First-principles data

We ran BLYP on RuCoAl2 (space group Cmmm) and found that its volume is 13.2 Å³/atom. We ran mBEEF on TaIrSi (space group Pnma) and found that its density of states within about 0.4 eV of the Fermi level is 0.291 states/eV per atom. When a Fe5Ga(100) slab (space group Cmmm) (7.8 Å slab) is calculated with r2SCAN, the mean distance to the nearest neighbour is 2.473 Å, the distance between the film's outermost nuclei is 6.205 Å and the shortest distance between two atoms is 2.448 Å. We ran r2SCAN+D3(BJ)-ATM on SrZn3Ga2 (space group P6/mmm) and found that its density of states within about 0.4 eV of the Fermi level is 0.302 states/eV per atom. When neutral V_P (site 1 of 4) in Al4P3As (space group Amm2) (supercell of 32 atoms) is calculated with r2SCAN, the largest spin moment on one atom is 0.068 μB. When MgTl2Cl4 (space group C2/m) is calculated with HISS, the calculated band gap is 4.61 eV. When a MnCo3B2(110) slab (space group Fmm2) (5.4 Å slab) is calculated with HSE03 (remark: doubtful: it includes the strain energy of another functional's geometry), the surface energy is 2.14 J/m2. We ran MS-B86bl on ZrSnPtS6 (space group Cm) and found that its calculated smallest direct gap is 1.650 eV. We ran PET-OMAD-S (machine-learned potential) on neutral V_Mg (8-fold site) in Mg4Cu5Zn (space group P4/mmm) (supercell size: 40 atoms, reference: pure elements) and found that its formation energy is 1.49 eV. We ran r2SCAN on a PtSbSe(110) slab (space group Pmn21) (9.6 Å slab) and found that its surface energy is 0.43 J/m2. When PtPd4InGe (space group P4/mmm) is calculated with PET-OMat-S (machine-learned potential), the volume is 16.6 Å³/atom. We ran HSE06 on neutral In_Sb (site 1 of 2) in In5As2Sb3 (space group Cm) (supercell of 30 atoms) and found that its calculated gap between filled and empty levels is 0.000 eV. We ran LC-ωPBE on Cu substituting for Pb in PbZrO3 (space group Imma) (1 in 8) and found that its calculated gap between filled and empty levels is 5.496 eV, its net spin moment of the cell is 1 μB and its largest spin moment on one atom is 0.768 μB. We ran PBEsol on Ba2LaRuO6 (space group P-1) (remark: not the ground state; doubtful: differences from other cells or methods may come from unequal k-meshes, smearings or other settings) and found that its largest spin moment on one atom is 1.666 μB. Measurements on it find an ordered moment of 1.96 μB (powder, for Ru, neutron diffraction). When neutral P_Co in BaCo2P2O8 (space group R-3) (supercell of 52 atoms) is calculated with r2SCAN+rVV10, the net spin moment of the cell is 20 μB and the largest spin moment on one atom is 2.577 μB. When neutral V_F in NaAgF6 (space group R-3) (supercell of 32 atoms) is calculated with vdW-DF-C09, the net spin moment of the cell is 1 μB and the largest spin moment on one atom is 0.452 μB. When a BaPdAs(11-20) slab (space group P-6m2) (8.6 Å slab) is calculated with PBEsol+DMFT, the largest lasting moment of a d shell in the paramagnet is 0.032 μB, the largest instantaneous moment of a d shell is 0.660 μB and the mass enhancement of the quasiparticles is 1.008. We ran mBEEF on CuIrPt2Ni4Al8 (space group C2/m) (remark: doubtful: it includes the strain energy of another functional's geometry) and found that its formation energy is -0.86 eV/atom. When Ni_Rh in MnRh (space group Pm-3m) (sublattice concentration 1/16) is calculated with PBEsol, the density of states within about 0.4 eV of the Fermi level is 0.768 states/eV per atom, the spin polarisation near the Fermi level is 62.25 %, the net spin moment of the cell is 65.53 μB and the largest spin moment on one atom is 3.461 μB. We ran HSE06 on a Sr2Cu2CoO2Se2(100) slab (space group I4/mmm) (5.8 Å slab) (remark: doubtful) and found that its electron affinity is 2.86 eV. We ran HSEsol+SOC on a (001) thin film of HfNb6Mo2 (ca. 9 Å thick, in the ordered crystal's own setting, outermost Nb sites occupied by V) and found that its calculated band gap is 0.00 eV. We ran HSE06 on a Pt8PdCu2(001) slab (space group C2/m) (11.8 Å slab) and found that its density of states within about 0.2 eV of the Fermi level is 0.676 states/eV per atom. When Ti_Ru in fcc ruthenium monohydride (sublattice concentration 1/16) is calculated with r2SCAN, the substitution energy is -2.55 eV. We ran optB88-vdW on neutral V_Ta (site 3 of 3) in ZrTa5Mo6 (space group C2/m) (supercell size: 24 atoms, reference: pure elements) (remark: doubtful: it includes the strain energy of another functional's geometry) and found that its formation energy is 4.51 eV.